DFT results

Crystal; Space group; Case; observed; Functional; Remark; Result
ordered W0.5Mo0.5S0.5Te1.5; Pmn21; -; -; PBE+D3(BJ); -; volume 22.7 Å^3/atom
SnTiSe4; P2/m; two-dimensional structure, 1 layer; -; PBE+D3(BJ); -; ΔE_f -0.58 eV/atom
AuPd2 (001) surface; Cmcm; 7.9 Å film; -; revPBE; -; work function 5.02 eV
ordered Mg0.5Zn0.5O; P3m1; point defect Al_Zn, 25% Al; -; DFT (r2SCAN); doubtful; ΔV_atom/V_atom 0.143 %
VTi4N5 (001) surface; Immm; 14.8 Å film; -; DFT (LDA); -; near-Fermi-level density of states (DOS, window half-width ≈ 0.2 eV) 0.483 states/eV per atom
SnTaSe4; P2/m; two-dimensional structure, 1 layer; -; DFT (LDA); -; work function 5.56 eV
21R-SiC; R3m; Ga substituting for Si (site 2 of 7), 14.3% Ga; undoped SiC (21R, R3m): band gap = 2.85 eV (4 K); LAK; -; "calculated maximum bandgap in the neighbourhood of the Fermi energy 1.514 eV; calculated energy gap between occupied and unoccupied states 0.000 eV"
Sn2Ti3Sb2 (001) surface; C2/m; 10.7 Å film; -; DFT-PBEsol; -; surface energy 0.72 J/m²
tetragonal hafnium oxide (100) surface; -; 3.5 Å film; HfO2 (phase not stated): electron affinity = 2.5 eV; PBE+rVV10L; -; electron affinity 2.12 eV
zirconium silicon sulfide (ZrSiS); P4/nmm; (100) face, 16.0 Å film; -; DFT (r2SCAN); -; surface energy 1.71 J/m²
FeCo4; Immm; -; -; PET-OMat-S (machine-learned potential); -; "polycrystalline shear modulus in the Voigt-Reuss-Hill approximation 76.41 GPa; aggregate Young's modulus Y (VRH) 200.2 GPa"
cryolite-type ScNa3Cl6; -; point defect Zr_Sc, 1 in 4; -; PET-OMat-S (machine-learned potential); -; substitution energy E_sub 1.55 eV
Cu3SbSe4; I-42m; -; volume = 22.59 Å³/atom (diffraction); MACE-MPA-0 (machine-learned potential); -; volume 23.6 Å^3/atom
LiNbS3; R3c; (11-20) surface, 6.3 Å film; -; DFT-PBE; -; "average distance from each atom to its closest neighbor 2.328 angstrom; film thickness (nucleus to nucleus) 5.471 angstrom; smallest interatomic separation 2.204 angstrom"
Ta2PdS3Se3; Cm; point defect V_Ta^0 (next to 4 S and 3 Se), 27-atom cell, from the pure elements; -; r2SCAN+D3(BJ); -; formation energy 6.37 eV
AlAg; P2/m; point defect Zn_Ag (next to 10 Ag and 2 Al), 1 in 16; -; DFT-PBE; -; substitution energy E_sub 0.09 eV
cuprite (cuprous oxide); -; (111) face, 9.8 Å film; -; LDA+U; doubtful: it includes the strain energy of another functional's geometry; surface energy 1.17 J/m²
ordered Hf0.75Ti0.25N; Pm-3m; point defect C_N (next to 4 Hf and 2 Ti), 1 in 16; -; LAK; doubtful: it includes the strain energy of another functional's geometry; substitution energy E_sub 1.05 eV
GaSc2N3; Cmc21; point defect Mg_Sc, 1 in 12; -; PET-MAD-S 1.6 (machine-learned potential); -; substitution energy E_sub 2.74 eV
L10 FePd; P4/mmm; -; ordered moment = 3.01 μB (for Fe, extrapolated from room temperature to 0 K, by neutron diffraction); AM05; -; "near-Fermi-level density of states (DOS, window half-width ≈ 0.2 eV) 0.722 states/eV per atom; Fermi velocity averaged over the Fermi surface 4.500 10⁵ m/s; spin polarization around the Fermi energy -63.65 %; largest local spin magnetic moment μ_spin 2.950 μB"
potassium tetrafluoronickelate(II) (K2NiF4); Fmmm; point defect V_K^0, 28-atom cell, from the pure elements; -; DFT-PBEsol; -; formation energy 3.93 eV
ordered Ga0.2Al0.8P0.6As0.4 (100) surface; Imm2; 7.9 Å film; -; HSE06@PBE; -; calculated minimum direct band gap 2.064 eV
zinc blende Si0.5Ge0.5; -; -; -; DFT-PBE; -; ΔE_f 0.04 eV/atom
ordered Sn0.5Ge0.5S2; I41/a; point defect Al_Ge, 1 in 10; -; revPBE+D3(BJ); doubtful: it includes the strain energy of another functional's geometry; substitution energy E_sub -0.97 eV
lutetium fluoride (LuF3); P-3m1; -; -; DFT-PBEsol; -; volume 13.8 Å^3/atom
BiVS2Se2; Pm; -; -; PBE+D3(BJ); -; ΔE_f -0.48 eV/atom
tungsten trioxide (WO3); P4/nmm; -; WO3 (P21/c): formation enthalpy = -200.84 kcal/mol (298 K, yellow form); DFT-PBE; -; ΔE_f -2.12 eV/atom
CaCdS2O8; Amm2; (010) surface, 6.9 Å film; -; HSE06@PBE; -; calculated E_g 5.77 eV
VNbTa2Ti2Si12; C2; -; -; PET-MAD-S 1.6 (machine-learned potential); -; volume 13.9 Å^3/atom
In6TeSe2S3; Cm; sheet, 1 layer; -; DFT (LDA); doubtful; IP 6.29 eV
SrPd2Ge2; I4/mmm; (100) surface, 4.4 Å film; -; DFT (r2SCAN); doubtful: it includes the strain energy of another functional's geometry; surface energy 0.96 J/m²
PbEuS2; R-3m; -; -; DFT-PBE; -; "calculated energy gap between occupied and unoccupied states 0.000 eV; calculated maximum bandgap in the neighbourhood of the Fermi energy 0.691 eV"